DFT results

According to LDA, Fe2AlB2 (Cmmm) has a density of electronic states g(E) within roughly 0.4 eV on either side of the Fermi level of 0.481 states/eV per atom, a spin polarization ratio near the Fermi energy of -11.76 % and a largest atomic spin magnetic moment of 1.290 μB. Measurements on Fe2AlB2 (Cmmm) find an ordered moment of 1 μB (orthorhombic AlFe2B2 type, powder, for Fe, magnetometry).
According to HSE, a neutral Ga interstitial in tetragonal GaPd₂CaGe (P4/nmm) (30-atom cell) has a density of electronic states g(E) within roughly 0.4 eV on either side of the Fermi level of 0.386 states/eV per atom.
According to HISS, orthorhombic Co₁₀V₃Ta₃ (Imm2) has a density of electronic states g(E) within roughly 0.4 eV on either side of the Fermi level of 0.305 states/eV per atom.
At the GGA-PBEsol level, Cl substituting for Se (site 3 of 3) in Sc5TeSe5 (P-1) (1 in 15) shows a density of electronic states g(E) within roughly 0.4 eV on either side of the Fermi level of 0.497 states/eV per atom.
At the HSE level, tetragonal Cu₂Au (I4/mmm) shows a density of electronic states g(E) within roughly 0.4 eV on either side of the Fermi level of 0.231 states/eV per atom.
At the GGA-PBEsol level, a neutral Sr-site vacancy (12-fold site) in orthorhombic Sn₂Zn₂Sr₃ (Immm) (35-atom cell) shows a density of electronic states g(E) within roughly 0.4 eV on either side of the Fermi level of 0.574 states/eV per atom.
According to r²SCAN, a Mg atom occupying a Sc lattice site (site 1 of 3) in tetragonal Zn₄IrSc₅ (P4/mmm) (1 in 20) has a density of electronic states g(E) within roughly 0.4 eV on either side of the Fermi level of 0.607 states/eV per atom.
According to r²SCAN, a neutral H interstitial in TiWMn4 (F-43m) (24-atom cell) has a density of electronic states g(E) within roughly 0.4 eV on either side of the Fermi level of 1.254 states/eV per atom.